| crystal | symmetry | system | functional | remark | result | experimental value |
|---|---|---|---|---|---|---|
| M'-type gadolinium tantalate | - | +3% (100) biaxial strain | DFT (PBEsol) | - | theoretical band gap 3.25 eV | - |
| LuGa₂AlO₆ | R3 | - | revPBE | - | formation energy -2.30 eV/atom | - |
| ordered Ge₀.₇₅Sn₀.₂₅O₂ | C2/m | - | SevenNet-l3i5+D3(BJ) (machine-learned potential) | - | volume 10.2 Å³/atom | - |
| HfSn₃O₈ | I-42m | under 7.5 GPa pressure | r2SCAN meta-GGA | - | volume 10.9 Å³/atom | - |
| MoReSe₄ | - | two-dimensional (2D) nanosheet, using the MoReS₄ cell parameters | WC | - | theoretical band gap 0.00 eV | - |
| Hf₂Ti₇ | Amm2 | ε = +3% along [100], all other strain components zero | AM05 | - | theoretical band gap 0.00 eV | - |
| ordered Hf₀.₅Zr₀.₅NbO₄ | P-4m2 | +1% (001) biaxial strain | PET-MAD-S 1.6 (machine-learned potential) | - | energy relative to the unstrained cell 3.850 meV/atom; mean in-plane stress, positive in tension 5.647 GPa | - |
| ordered Sc₀.₅In₀.₅N | R-3m | +1.6% [0001] uniaxial strain | DFT (PBEsol) | - | volume 12.0 Å³/atom | - |
| ordered CoNiSi₀.₅Ge₁.₅ | Pm | -1% [010] uniaxial strain | DFT-LDA | - | volume 12.2 Å³/atom | - |
| wurtzite GaSb | P63mc | - | r2SCAN meta-GGA | without LO-TO splitting | highest zone-center phonon 226 cm-1 | GaSb (zinc blende, F-43m): highest zone-centre phonon = 225.6 cm⁻¹ (Raman scattering) |
| ordered InGa₀.₅Al₀.₅O₃ | R3 | - | SevenNet-0 (machine-learned potential) | - | shear modulus (Hill average) 68.41 GPa; Young's modulus (Hill average) 181.7 GPa; elastic constant C11 299.8 GPa; elastic constant C12 157.0 GPa; elastic constant C13 112.4 GPa; elastic constant C33 241.6 GPa | - |
| SbGaNP | Pm | - | DFT (PBEsol) | - | density of states within about 0.2 eV of the Fermi level 0.118 states/eV per atom | - |
| A15 Nb₃Os | Pm-3n | -1% [001] uniaxial strain | DFT (PBE) | - | density 11.41 g/cm³; mean distance to the nearest neighbour 2.646 Å; shortest distance from Os to its first shell of neighbours 2.861 Å; longest distance from Os to its first shell of neighbours 2.890 Å; mean transverse strain 0.238 % | unstrained Nb3Os (Pm-3n): density = 11.59 g/cm³ |
| CdSn₅O₆ | Cm | - | DFT-LDA | - | theoretical band gap 0.37 eV | - |
| FePtP | P-62m | - | AM05 | - | density of states within about 0.2 eV of the Fermi level 0.915 states/eV per atom; spin polarisation near the Fermi level -44.94 %; largest spin moment on one atom 2.376 μB | - |
| RbO₄Cl | F-43m | - | DFT (PBE) | - | volume 20.0 Å³/atom | volume = 18.65 Å³/atom (diffraction) |
| Ti₂TaNb₂N₅ | C2/m | - | SevenNet-l3i5 (machine-learned potential) | - | bulk modulus 300 GPa | - |
| B20 ruthenium monosilicide | - | -2.25% (001) biaxial strain | MACE-MPA-0 (machine-learned potential) | - | energy relative to the unstrained cell 14.11 meV/atom; mean in-plane stress, positive in tension -7.966 GPa | - |
| 2H-aluminum phosphide | - | +2% [1-100] uniaxial strain | PBEsol+D3(BJ) | - | energy relative to the unstrained cell 3.047 meV/atom; uniaxial stress, positive in tension 2.482 GPa | - |
| ordered Cd₀.₅Zn₀.₅O | P-4m2 | - | DFT-LDA | doubtful: the gap is so narrow that the bands may be crossed or inverted | theoretical smallest direct gap 0.059 eV | - |
| Ge₂GaSb₃Te₄Se₄ | Cm | - | PET-OMAD-S (machine-learned potential) | - | formation energy -0.11 eV/atom | - |
| GaFeO3 | R32 | +2.4% biaxial strain in the (11-20) plane | DFT (PBE) | not the ground state | lattice constant a 5.176 Å; lattice constant c 14.08 Å; density 5.419 g/cm³; mean distance to the nearest neighbour 1.968 Å; shortest distance from Ga to its first shell of neighbours 1.947 Å; longest distance from Ga to its first shell of neighbours 2.174 Å | unstrained GaFeO3 (Pna21): density = 5330 kg/m³ |
| Li2TaNbO6 | C2 | +2% uniaxial strain along [001] | DFT (PBEsol) | - | volume 12.2 Å³/atom | - |
| B2 TaRu | - | - | DFT (PBE) | - | volume 16.0 Å³/atom | volume = 16.19 Å³/atom (diffraction) |